Calculated properties

* orthorhombic Mg2Au [Pnma]: r2SCAN elongation of the equilibrium crystal habit 1.07, flatness of the equilibrium crystal shape 1.062, Wulff area ratio A_{hkl}/A_total for the dominant form 26 %, weighted surface energy of the Wulff shape 0.94 J/m2, energy of formation for a particle 5 nanometres in size -0.382 eV atom⁻¹, Wadell sphericity of the Wulff polyhedron 0.96
* monoclinic ScNbTe5 [P2_1/m]: r2SCAN+rVV10 mean atomic volume 29.3 A^3/atom
* Sr2Fe2O5 [Fmmm]: HSE06 calculated minimum direct band gap 3.29 eV [measured: Sr2Fe2O5 (Ima2): band gap = 2.0 eV (film, optical transmission edge)]
* orthorhombic YIrCu [Imma], (101) surface plane: r2SCAN+rVV10 vacuum work function 3.20 eV
* orthorhombic SiTe [Fmmm]: r2SCAN+D4 net magnetic moment μ 0.00 μB/atom
* monoclinic Sr2AuGe2 [C2/m]: r2SCAN bulk modulus B0 47 GPa
* tetragonal Hf7Sn8TaF48 [I4/mmm]: r2SCAN0 heat of formation -3.39 eV atom⁻¹
* tetragonal YC2 [I4/mmm]: r2SCAN elongation of the equilibrium crystal habit 1.5, flatness of the equilibrium crystal shape 1, Wulff area ratio A_{hkl}/A_total for the dominant form 75 %, weighted surface energy of the Wulff shape 0.87 J/m2, energy of formation for a particle 5 nanometres in size -0.246 eV atom⁻¹, Wadell sphericity of the Wulff polyhedron 0.79
* normal spinel CoGa2O4: r2SCAN+U+rVV10 G-modulus 81 GPa, elastic modulus 213 GPa
* Ba2CuO4 [I4/mmm]: r2SCAN+rVV10 mean atomic volume 14.6 A^3/atom
* rhombohedral CaLaNi17 [R3m]: r2SCAN mean atomic volume 12.6 A^3/atom
* cubic ordered Cd0.25Zn0.75S [P-43m], Al at an interstitial site: the study of a defect (r2SCAN, against HSE06's band edges) energy of formation of the defect with the Fermi energy at the gap centre, in the growth limit that favours it 2.34 eV, interstitial formation energy at mid-gap (elemental reference) 1.52 eV
* tetragonal Sc2BiO [P4/nmm]: r2SCAN+rVV10 mean atomic volume 18.5 A^3/atom
* Hg3CdTe4 [P-43m]: HSE06 calculated minimum direct band gap 0.27 eV, calculated SOC-corrected band gap 0.00 eV
* TaSn [Immm], (011) surface: r2SCAN E_surf 0.59 J/m2
* cubic Ca2Ta2O7 [Fd-3m], H at an interstitial site: r2SCAN, against HSE06's band edges defect donor level below the conduction band edge 0.66 eV, acceptor ionisation energy (EA − EV) 3.10 eV, ionization energy of the deepest defect level, measured from the nearer band edge 0.66 eV, formation energy of H_i⁺ at the VBM relative to H2 gas -1.76 eV
* orthorhombic Mg2Pd10H [Cmm2]: r2SCAN mean atomic volume 16.3 A^3/atom
* tetragonal AgReO4 [I4_1/a], (213) surface plane: the study of adsorption in HSE06 (starting from r2SCAN's structures) E_ads of CO (HSE06) -0.45 eV
* K2GeOS2 [Cmc21]: r2SCAN G-modulus 12 GPa, elastic modulus 31 GPa
* tetragonal ordered ZnTe0.8Se0.2 [I-4], (310) surface plane: r2SCAN+rVV10 E_surf 0.58 J/m2
* trigonal CdAs2O6 [P-31m]: G0W0 from r2SCAN, before the exciton calculated G₀W₀ quasiparticle gap (excitonic effects neglected) 4.92 eV
* rhombohedral LiGe3AsTe5 [R3m], (10-14) surface plane: r2SCAN+rVV10 (remark: may be polar) E_surf 0.43 J/m2
* tetragonal Cd2SbI [I-42d]: the study of doping limits (r2SCAN+rVV10, against HSE06's band edges) E_CBM − E_pin for n-type doping 0.14 eV, VBM-referenced Fermi energy at the hole-doping limit 0.40 eV, min(n-type doping limit below CBM, p-type doping limit above VBM) 0.14 eV
* o-Fe3B: r2SCAN largest site-resolved magnetic moment 2.67 Bohr magnetons, magnetization 2.10 T, magnitude of the spin polarisation of the Fermi-level density of states 22 %, E(lowest non-FM order) − E(FM) 220 meV per magnetic atom [measured: Fe3B (phase not stated): saturation magnetisation = 1.608 T]